Calculated properties

At the DFT (PBE) level, the HfO7SiY2 (010) surface (space group Cm, #8) (thickness t = 13.8 Å) shows an ionization energy of 5.6 eV. According to PW91, GeO8Si2Sn (space group C2, #5) has a formation energy of -2.0 eV atom⁻¹. According to WC, a neutral Sb vacancy (site 1 of 2) in Al6PAs3Sb2 (space group Pmm2) (24-atom cell) (remark: doubtful: the moment doesn't fit the electron count, so bands are partly filled on this k-mesh) has a theoretical energy gap between occupied and unoccupied states of 0.000 eV. According to DFT (PBE), SrHBr (strontium hydride bromide) (space group P4/nmm, #129) has an average electronic part of the relative permittivity of 3.865, a mean long-wavelength refractive index of 1.966 and a birefringence (n_e − n_o) of 0.003. According to DFT (PBE), the NaTl-type LiZn (111) surface (thickness t = 14.0 Å) (remark: doubtful) has a density of states within about 0.2 eV of the Fermi energy of 0.344 states/eV per atom. According to DFT (PBEsol), SrPbO3 (strontium plumbate) (space group Imma, #74) has an elastic-constant Debye temperature T_D of 329.1 K. At the DFT (PBE) level, the (001) surface of B20 CoGe (space group P213) (13.9 Å film) shows a theoretical E_gap of 0.0 eV. Experiment gives bulk CoGe (P213) a band gap of 0 eV (metallic, no gap). According to DFT (PBEsol), Al9Nb2Ti (space group C2/m, #12) has a volume of 16 Å3/atom.